1. rhombohedral BiTl₃Se₃ in R3m, no. 160: DFT-r2SCAN theoretical density 7.84 g/cm3, decomposition energy (negative if stable) 51 meV per atom, cohesive energy 2.73 eV atom⁻¹
2. orthorhombic AgRbSe in Cmcm, no. 63: a fit to the RPA's screening (on r2SCAN's bands) screening parameter μ 1.18 Å⁻¹
3. rhombohedral ScHgCsI₆ in R3, no. 146: r2SCAN+rVV10 electron band mass 2.12 mₑ
4. cubic BePd₂Li in Fm3̄m, no. 225: DFT-r2SCAN line resistivity at 8 nm linewidth and 300 K (square cross-section, r2SCAN) 25.4 μΩ cm
5. Zr6N in R-3: DFT-r2SCAN theoretical density 6.46 g/cm3, decomposition energy (negative if stable) 4 meV per atom, cohesive energy 6.15 eV atom⁻¹, total density of states (TDOS) at E_F 0.74 per eV per atom
6. cubic BiPdCa in F4̄3m, no. 216: isotropic Eliashberg theory in PBEsol superconducting critical temperature T_c from the isotropic Eliashberg equations 0.4 K
7. Ho2CrO6 in P21/m: DFT-HSE06 (remark: 4f levels left out) calculated E_g 3.16 eV
8. trigonal Au₂NbTi₃C₂ in P3m1, no. 156: DFT-r2SCAN average volume per atom 14.1 Å^3/atom
9. HBO2 in Pna21: DFT-r2SCAN average volume per atom 6.8 Å^3/atom; vs lab value: HBO2 (P21/c): volume = 8.88 Å³/atom (diffraction)
10. hexagonal yttrium dioxymonocyanamide in P6₃/mmc, no. 194: DFT-r2SCAN maximum eigenvalue of the hole effective-mass tensor 3.15 mₑ, energy separation between the highest and second-highest valence bands at the VBM k-point 0.03 eV, minimum energy separation to the next conduction band for states near the CBM 0.00 eV, minimum VB1–VB2 splitting over states near the VBM 0.00 eV
11. trigonal CuBa₃Li₂As₃ in P3m1, no. 156: r2SCAN, averaged at 300 K mean hole effective mass m_h* 0.41 mₑ
12. cubic Ga₂SiF₆ in Fm3̄m, no. 225: G0W0@r2SCAN (with r2SCAN's spin-orbit coupling added) calculated minimum direct band gap (G0W0+SOC) 7.41 eV, calculated E_g,dir − E_g (G0W0+SOC) 0.00 eV
13. Na4Mg5Se5Cl4 in Pmmn: a symmetry test for piezoelectricity magnitude of the longitudinal piezoelectric coefficient d_33 along c 0.0 pC/N, maximum thickness-extensional electromechanical coupling k_t² 0.0 %, largest d_33 over all crystal orientations 0.0 pC/N, maximum longitudinal piezoelectric constant e_33 0.00 C m⁻², maximum e31,f 0.00 C m⁻², maximum longitudinal piezoelectric voltage coefficient 0 mV m/N
14. tetragonal FeCaO₂ in P4̄m2, no. 115: r2SCAN+rVV10 average volume per atom 12.2 Å^3/atom; vs lab value: FeCaO2 (P4/mmm): volume = 12.69 Å³/atom (diffraction)
15. hexagonal HgSrO₂ in P6₃/mmc, no. 194: DFT-HSE06 (remark: without LO-TO splitting) highest optical phonon frequency at Γ 732 cm^-1
16. cubic CoAgRaF₆ in F4̄3m, no. 216: r2SCAN+U net spin moment 0.00 μ_B/atom
17. cubic Ru₃LuC in Pm3̄m, no. 221: DFT-r2SCAN net spin moment 0.00 μ_B/atom
18. BaGa2Te4 in Cccm: r2SCAN+rVV10 static ε_r 11.1
19. rhombohedral TaScMg₂O₆ in R3, no. 146: DFT-HSE06 calculated E_g 6.28 eV
20. triclinic CaSeO₂ in P1̄, no. 2: optB86b-vdW ΔE_f -1.97 eV atom⁻¹
21. BaHgS2 in R-3m: r2SCAN+rVV10 with independent particles and HSE06's gap, at 589 nm birefringence Δn at 589 nm for a photon energy below the direct gap 0.506, refractive index at 589 nm (for photon energies below the direct gap) 2.06
22. BaCu in P63/mmc, compare: elements: DFT-PBEsol V_0 (PBEsol) 33.46 Å^3/atom, formation energy calculated with the PBEsol functional -0.035 eV atom⁻¹
23. rhombohedral HfLuSbTe in R3m, no. 160: DFT-PBEsol calculated E_g 0.00 eV
24. orthorhombic HgCuSBr in Pna2₁, no. 33: r2SCAN+rVV10 calculated E_g^dir 1.07 eV